DFT results

When Ga3AlN4 in #215 (-2% biaxial strain in the (001) plane) is calculated with GFN1-xTB (tight binding), the volume is 12.5 Å³ per atom.
When NbTi3O8 in #10 (+1% biaxial strain in the (010) plane) is calculated with SevenNet-l3i5 (machine-learned potential), the volume is 11.2 Å³ per atom.
We ran HSE on Sn2ZnCd3SSe5 in P3m1 and found that its calculated electronic band gap is 1.05 eV.
When Li6CdCl8 in #225 is calculated with GGA-PBEsol (remark: doubtful), the reciprocal of the direction-averaged inverse hole effective mass is 1.380 mₑ.
When HfTiN2 in #59 (+3.6% shear strain between [010] and [001]) is calculated with GGA-PBE, the DOS(EF) is 0.308 states/eV per atom, the strain energy is 3.808 meV per atom and the τ is 3.144 GPa.
When 1T-TiSe2 in P-3m1 (-2.4% biaxial strain in the (0001) plane) is calculated with LDA (remark: without LO-TO splitting), the highest Γ-point phonon frequency is 328 cm-1.
We ran TPSS on hafnium titanate in #109 (+2.25% biaxial strain in the (001) plane) and found that its reciprocal of the direction-averaged inverse hole effective mass is 3.105 mₑ, its strain energy is 11.72 meV per atom and its average in-plane stress (σxx + σyy)/2 (tensile > 0) is 7.446 GPa.
When Zn3In2S6 in P3m1 is calculated with PBE+D3, the calculated smallest direct gap is 0.200 eV. As measured, it has a band gap of 2.8 eV (optical absorption).
When CuZn in R-3m (+2.25% biaxial strain in the (0001) plane, other dimensions held) is calculated with GGA-PBE, the mean density of states in a window of roughly ±0.2 eV centred on EF is 0.280 states/eV per atom and the average in-plane stress (σxx + σyy)/2 (tensile > 0) is 5.871 GPa.
When MnZnTe2 in #115 (+0.75% biaxial strain in the (001) plane) is calculated with GGA-PBEsol, the magnetic moment per atom is 0.00 Bohr magnetons per atom.
When YScIn2N4 in #123 is calculated with PET-OMAD-S (machine-learned potential) (remark: without LO-TO splitting), the highest Γ-point phonon frequency is 572 cm-1.
We ran GGA-PBEsol on hcp thulium in #194 (-1% uniaxial strain along [11-20]) (remark: doubtful) and found that its strain energy is -1.689 meV per atom.
When BiSbSeTe2 in #12 (+3% biaxial strain in the (100) plane) is calculated with PBE+D3, the volume is 33.2 Å³ per atom.
We ran GGA-PBEsol on Zn4SSeTe2 in #111 and found that its electron band mass is 0.10 mₑ.
When Al2AsSb in #160 (+1.5% biaxial strain in the (0001) plane) is calculated with GW (G0W0@PBE), the calculated smallest direct gap is 1.256 eV.
When BeSnO2 in #122 is calculated with GGA-PBEsol, the reciprocal of the direction-averaged inverse hole effective mass is 0.594 mₑ.
When YAl5N6 in #155 (on the lattice of ScAl5N6) is calculated with PBE0, the calculated smallest direct gap is 4.514 eV.
We ran PET-OMat-S (machine-learned potential) on RhAuSn2 in P-3m1 and found that its compression modulus is 90 GPa.
When MgZnSc4O8 in #216 is calculated with GGA-PBEsol, the reciprocal of the direction-averaged inverse hole effective mass is 1.054 mₑ, the Hill-averaged shear modulus GH is 75.37 GPa, the Hill Young's modulus EH is 195.0 GPa, the C11 is 233.2 GPa and the C12 is 119.7 GPa.
When RhCuAl3 in #164 is calculated with r²SCAN, the volume is 15.2 Å³ per atom.
We ran GGA-PBEsol on HfSnSi2O8 in I-4m2 (-3.6% biaxial strain in the (001) plane) and found that its strain energy is 35.88 meV per atom and its average in-plane stress (σxx + σyy)/2 (tensile > 0) is -15.69 GPa.
We ran PET-OMat-S (machine-learned potential) on HfNbO4 in #115 and found that its Hill-averaged shear modulus GH is 69.73 GPa, its Hill Young's modulus EH is 182.6 GPa, its C11 is 344.5 GPa, its C12 is 198.2 GPa, its C13 is 51.71 GPa and its C33 is 230.6 GPa.
When cubic perovskite strontium tin oxide is calculated with GW (G0W0@PBE), the calculated electronic band gap is 3.12 eV. Measurements on SrSnO3 (Pnma) find a band gap of 3.9 eV (powder, 295 K, UV-Vis-NIR reflectance).
When cadmium(II) telluride in #119 is calculated with GGA-PBEsol, the volumetric mass density is 7.478 g/cm^3, the a is 5.652 Å, the unit-cell parameter c is 3.337 Å and the average of the 6 shortest interatomic distances from the Cd site is 3.077 Å. Experimentally, CdTe (F-43m) has a density of 5.86 g/cm³ (300 K).